AMSET without the carriers' screening of phonons (r2SCAN's bands fitted to HSE06's, with spin-orbit coupling) predicts that Cd2SeS [R3m, no. 160] has an electron mobility at 900 K (AMSET) of 67 cm²/(V s), a peak n-type thermoelectric power factor S²σ at 900 K from AMSET of 4.3 μW/(cm K²), a Seebeck coefficient calculated with AMSET at 900 K and an electron concentration of 10¹⁹ cm⁻³ of -207 μV/K, a maximum n-type thermoelectric figure of merit at 900 K for an assumed κL of 0.31, an electron mobility μe at 900 K along the second-highest-mobility axis (AMSET) of 68 cm²/(V s) and an inverse electron lifetime due to polar phonons in the impurity-free crystal at 900 K of 143.4 per ps.
r2SCAN+rVV10 with the gap of HSE06, with independent particles gives stannite copper cadmium germanium selenide (gap: HSE06) a film thickness required to reach an optical density of 3 at 193 nm of 59 nm, a film refractive index at 193 nm of 2.24 and a 193 nm k value of the film of 1.76.
r2SCAN predicts that Nb8V [I4/mmm, no. 139] has a net magnetic moment μ of 0.00 Bohr magnetons per atom.
HSE06 predicts that CuInSeS [I212121, no. 24] has a calculated Eg^dir of 1.06 eV, a calculated band gap in the presence of spin-orbit coupling of 1.03 eV, a mass per unit volume of 5.19 g cm⁻³ and an energy above the convex hull of competing phases of 6 meV per atom. When CuInSeS (alloy, I-42d) is measured, the band gap is 1.2 eV.